{"compound": "rhombohedral Al2CS", "space_group": "R3m, No. 160", "method": "DFT-PBE", "volume [Å³/atom]": 15.7}
{"compound": "cubic TiHfMgBaO6", "space_group": "F-43m, No. 216", "method": "DFT-PBEsol", "remark": "doubtful", "hole mass (harmonic mean over directions) [m_e]": 1.337}
{"compound": "monoclinic TiZrHf2S8", "space_group": "P2/m, No. 10", "system": "shear strain of +2.25% between the [010] and [001] directions", "method": "DFT (LDA)", "remark": "doubtful: the gap is so narrow that the bands may be crossed or inverted", "calculated smallest direct gap [eV]": 0.085}
{"compound": "MnP-type iridium monosilicide", "space_group": "Pnma, No. 62", "experimental value": "volume 13.99 Å³/atom (diffraction)", "method": "DFT-PBE", "volume [Å³/atom]": 14.4}
{"compound": "BaTaO3", "space_group": "Pm-3m", "system": "on the lattice of BaPaO3", "method": "AM05", "density of states within about 0.2 eV of the Fermi level [states/eV per atom]": 0.338}
{"compound": "rhombohedral Al2PAs", "space_group": "R3m, No. 160", "method": "PBE+D3(BJ)", "electron effective mass [m_e]": 0.33}
{"compound": "monoclinic Ge5SnSiC5", "space_group": "Pm, No. 6", "system": "-1% [010] uniaxial strain", "method": "DFT-PBEsol", "density of states within about 0.4 eV of the Fermi level [states/eV per atom]": 0.142, "energy relative to the unstrained cell [meV/atom]": 1.236, "uniaxial stress, positive in tension [GPa]": -2.711}
{"compound": "orthorhombic Cr3VB3C", "space_group": "Amm2, No. 38", "system": "-1.6% (001) biaxial strain", "method": "DFT-PBEsol", "density of states within about 0.2 eV of the Fermi level [states/eV per atom]": 0.639, "energy relative to the unstrained cell [meV/atom]": 9.113, "mean in-plane stress, positive in tension [GPa]": -10.91}
{"compound": "tetragonal Mo2WVSi8", "space_group": "I-4m2, No. 119", "method": "PET-OMAD-S (machine-learned potential)", "volume [Å³/atom]": 13.1}
{"compound": "PbGeSi14", "space_group": "P-42m", "system": "+0.8% uniaxial strain along [001]", "method": "DFT-PBE", "energy relative to the unstrained cell [meV/atom]": 0.463, "uniaxial stress, positive in tension [GPa]": 0.867}
{"compound": "tetragonal SnSiGe2", "space_group": "I-42d, No. 122", "method": "PET-MAD-S 1.6 (machine-learned potential)", "lowest optical phonon at the zone centre (negative if imaginary) [cm⁻¹]": 72.82}
{"compound": "monoclinic CoPt3GeSi3", "space_group": "Pm, No. 6", "method": "MACE-MPA-0 (machine-learned potential)", "bulk modulus [GPa]": 185}